Computed values

crystal & symmetry & case & expt. & method & volume [Å³/atom] \\
\hline
lanthanum hafnium platinum germanide (LaHfPt$_2$Ge$_2$) & P$\bar{3}$m1 & - & - & SevenNet-l3i5 (machine-learned potential) & 20.3 \\
CsRbPdCuCl$_6$ & I$\bar{4}$m2 & - & - & HISS & 25.6 \\
Li2Ga2SeS3 & C2 & - & - & r2SCAN & 20.8 \\
intermetallic ZrCuAl$_2$ & P4/mmm & - & - & optB88-vdW & 16.6 \\
CoSn-type NiIn & - & - & - & PBEsol & 16.8 \\
rock-salt ZrN & Fm-3m & +2.4% uniaxial strain along [001] & unstrained ZrN (Fm-3m): volume 11.99 Å³/atom (diffraction) & revTPSS & 12.2 \\
osmium ruthenium iron phosphide (OsRuFe$_2$P$_8$) & C2/m & - & - & r2SCAN & 13.7 \\
Ge8S3SeTe4 & R-3m & - & - & rev-vdW-DF2 & 24.4 \\
Tl$_3$InH$_4$S$_4$ & P1 & - & - & r2SCAN+D3(BJ) & 23.3 \\
potassium rubidium thallium sulfide (K$_3$RbTl$_4$S$_4$) & P3m1 & - & - & LDA & 29.9 \\
rubidium magnesium antimonide (RbMg$_4$Sb$_3$) & P4/mmm & pressure: 4 GPa & - & MS2 & 27.3 \\
magnesium zirconium antimonide (MgZrSb) & P4/nmm & - & - & PET-OMAD-S (machine-learned potential) & 22.7 \\
Cs2P2SO5 & Imm2 & -1% biaxial strain in the (001) plane & - & PET-OMat-S (machine-learned potential) & 25.1 \\
ZrMnCoGe & F-43m & +1.5% biaxial strain in the (001) plane & - & r2SCAN & 13.8 \\
pyrite-type silica & - & pressure: 6 GPa & SiO2 (P3221) at ambient pressure: volume 13.03 Å³/atom (diffraction) & PET-OMAD-S (machine-learned potential) & 7.2 \\
copper tantalum nitride & R$\bar{3}$m & - & volume 12.38 Å³/atom (293 K, diffraction) & SevenNet-0 (machine-learned potential) & 10.8 \\
intermetallic AgTi$_5$ & P$\bar{6}$m2 & - & - & r2SCAN & 17.3 \\
monoclinic aluminum niobate & - & - & - & MS0 & 11.7 \\
aluminum monoselenide & R3m & - & - & PBEsol+D3(BJ) & 23.4 \\
cesium potassium hydride (Cs$_3$KH$_4$) & Pm$\bar{3}$m & - & - & PBEsol & 29.0 \\
antifluorite dicalcium stannide & - & -1% axial strain in the [001] direction & - & PET-OMat-S+D3(BJ) (machine-learned potential) & 34.4 \\
intermetallic Co$_2$Pt$_3$Cu & P4/mmm & - & - & r2SCAN & 13.4 \\
Mg$_2$Zn$_3$SSe$_4$ & R3m & biaxially strained by -1.6% in the (10$\bar{1}$0) plane & - & r2SCAN & 23.0 \\
SrBaMgPAs & Cmc2$_1$ & - & - & r2SCAN+D3(BJ) & 29.1 \\